Computed values

The (010) surface of TiGeO4 (space group Cmmm) (12.9 Å film) was studied in DFT-r2SCAN, where its conduction band minimum below the vacuum level equals 6.4 eV.
Within LAK, orthorhombic dibismuth triselenide (001) (space group Pnma) (22.9 Å film) (remark: doubtful: it includes the strain energy of another functional's geometry) is found to have a specific surface energy of 0.2 J/m².
Within DFT-r2SCAN, rock-salt tin monoarsenide is found to have an a of 5.750 Å. In experiments on it, a = 5.692 Å (cubic).
A neutral missing C atom (site 3 of 4) in Ti3Ta3C4N2 (space group P4mm) (48-atom cell) was studied in DFT-PBE, where its near-Fermi-level density of states (DOS, window half-width ≈ 0.4 eV) equals 0.377 states/eV per atom.
A slab cut parallel to the (001) plane of CdIn2 (about 8 Å thick ({111} on the underlying cubic axes)) was studied in DFT-r2SCAN, where its WF equals 4.2 eV.
A sheet of Bi3SbTe6 (space group Pm) (2 layers) was studied in rev-vdW-DF2, where its hole effective mass (harmonic mean over directions) equals 0.268 m_0.
Within DFT-PBEsol, the (010) surface of PdNiGe2 (space group Pmc21) (12.0 Å film) is found to have a near-Fermi-level density of states (DOS, window half-width ≈ 0.2 eV) of 0.472 states/eV per atom.
Within PET-OMAD-S (machine-learned potential), Ca3Hf3Sn2C2 (space group P-4m2) is found to have a bulk modulus B0 of 90 GPa.
Within DFT-PBE, HfZr3Si4 (space group Pm) is found to have a mean atomic volume of 18 Å³/atom.
GaAl2N3 (space group Cmc2_1) was studied in DFT-r2SCAN, where its calculated band gap equals 3.9 eV. Measurements on GaAl2N3 (alloy, P63mc) find a band gap of 4.87 eV (film, optical transmittance and reflectance).
Within DFT-r2SCAN, the (010) surface of Al2GeSiO7 (space group Cm) (3.9 Å film) is found to have a calculated lowest direct band-gap energy E_dir of 1.852 eV.
Within DFT-r2SCAN, a neutral Al vacancy (5-fold site) in Al2O3 (space group R3m) (35-atom cell) is found to have a mean radial shift ⟨Δr⟩ of the defect's first neighbours (negative if inward) of 0.055 Å and a max. displacement of host atoms of 0.259 Å.
Ti3S4 (0001) (space group P6_3/m) (8.4 Å film) was studied in DFT-PBEsol, where its average nearest-neighbor distance ⟨dNN⟩ equals 2.349 Å, its separation of the film's two opposite outermost atomic planes equals 7.377 Å and its shortest interatomic distance equals 2.291 Å.
LT-TiPtGe (110) (4.2 Å film) was studied in DFT-PBE, where its conduction band minimum below the vacuum level equals 4.1 eV.
Within DFT (LDA), α-quartz silicon(IV) oxide (0001) (9.1 Å film) (remark: doubtful: it includes the strain energy of another functional's geometry) is found to have a specific surface energy of 2.5 J/m². When SiO2 (quartz, P3121) is measured, the mean surface energy is 0.78 J/m² (powder).
The (11-20) surface of SnSi2Ge3 (space group P3m1) (6.0 Å film, hydrogen-capped) was studied in DFT (LDA), where its calculated band gap equals 1.4 eV.
Within r²SCAN+D3(BJ), S at the N position in a sheet of boron nitride (1 in 16) is found to have a ΔE_sub of 4.9 eV.
Within PBE+D3(BJ), a slab cut parallel to the (010) plane of InAl2P3 (about 12 Å thick ({110} on the underlying cubic axes)) is found to have an ionisation energy of 5.5 eV.
KRbSr2Cl6 (space group Cmmm) was studied in DFT (LDA) (remark: doubtful: it includes the strain energy of another functional's geometry), where its formation enthalpy equals -2.4 eV atom⁻¹.
Within PBE+D3(BJ), a sheet of ZrTiSe4 (space group P2/m) (3 layers) is found to have a WF of 5.4 eV.
Sn at the Ga position in GaAl3P2As2 (space group Pm) (1 in 4) was studied in DFT (LDA), where its calculated largest spacing between adjacent energy levels near the Fermi level equals 0.915 eV and its calculated highest occupied to lowest unoccupied eigenvalue gap equals 0.000 eV.
Within DFT-PBE, Mn3FeRu2As3 (space group Amm2) is found to have a near-Fermi-level density of states (DOS, window half-width ≈ 0.4 eV) of 0.565 states/eV per atom, a spin polarization around the Fermi energy of -32.64 % and a highest spin magnetic moment among all atomic sites of 3.338 Bohr magnetons.
cubic zirconium(III) nitride (110) (11.4 Å film) was studied in DFT-PBE, where its WF equals 2.8 eV. When ZrN (Fm-3m) is measured, the work function is 3.9 eV.
Within DFT-PBEsol, neutral interstitial Li in cubic yttrium sesquioxide (space group Ia-3) (40-atom cell) is found to have a max. displacement of host atoms of 0.245 Å.